DFT results

[MS-PBEl] ordered ZrTe0.5Se0.5 (space group No. 26) (remark: doubtful: it includes the strain energy of another functional's geometry): E_form = -1.1 eV per atom
[MACE-MPA-0 (machine-learned potential)] LiBSe2 (space group No. 122): E_form = -0.6 eV per atom
[SevenNet-0 (machine-learned potential)] LaScAl4 (space group F-43m), 1 + 1 superlattice: E_form = -0.5 eV per atom
[r²SCAN] RbKH2S2O6 (space group P-1), 2 + 2 superlattice: E_form = -1.5 eV per atom
[GGA-PBEsol] GaAlBeTe4 (space group No. 82), periodic 1/1 multilayer: E_form = -0.3 eV per atom
[GGA-PBEsol] In2AlPBi2 (space group I-4m2): E_form = 0.0 eV per atom
[SevenNet-0 (machine-learned potential)] B2 PdCu (space group Pm-3m): E_form = -0.1 eV per atom; vs measured: formation enthalpy = -25.3 kJ/mol
[GGA-PBEsol] BiHgSr (space group No. 186): E_form = -0.6 eV per atom
[LDA] BaPdRuSiGe (space group C222), 2 + 2 superlattice: E_form = -0.6 eV per atom
[r²SCAN] CaSrRb2AsP (space group No. 6), periodic 2/2 multilayer: E_form = -1.0 eV per atom
[r²SCAN] Mo4Co2CuNi (space group Pmm2), 1 + 1 superlattice: E_form = 0.2 eV per atom
[GGA-PBEsol] ordered Rb0.5K0.5O (space group No. 12), periodic 2/2 multilayer: E_form = -1.1 eV per atom
[PET-OMat-S (machine-learned potential)] MgCa2H6 (space group No. 164): E_form = -0.4 eV per atom
[PET-MAD-S 1.6+D3(BJ) (machine-learned potential)] Cs2PtH2 (space group I4/mmm): E_form = -0.4 eV per atom
[GGA-PBEsol] LaCuHgAu (space group C2/m), 2 + 2 superlattice: E_form = -0.4 eV per atom
[PET-MAD-S 1.6 (machine-learned potential)] AlWNbTa (space group No. 123), periodic 4/4 multilayer: E_form = -0.1 eV per atom